Calculated properties

In experiments on Cs2UO2Cl4 (C2/m), the volume is 28.39 Å³/atom (20 K, diffraction). Cs2UO2Cl4 [C2/m] was studied in SevenNet-0+D3(BJ) (machine-learned potential), where its atomic volume equals 29.5 A^3/atom.

Within N12, WNi$_{8}$ [I4/mmm, No. 139] (uniaxially strained by +2.4% along [100], zero transverse strain) is found to have a calculated E$_{g}$ of 0.00 eV.

Sr$_{3}$Ni [P6$_{3}$22, No. 182] was studied in MACE-MPA-0 (machine-learned potential), where its atomic volume equals 41.3 A^3/atom.

ScNiO$_{3}$ [Pnma, No. 62] (ferromagnetic order) was studied in PBEsol, where its heat of formation equals -2.24 eV per atom.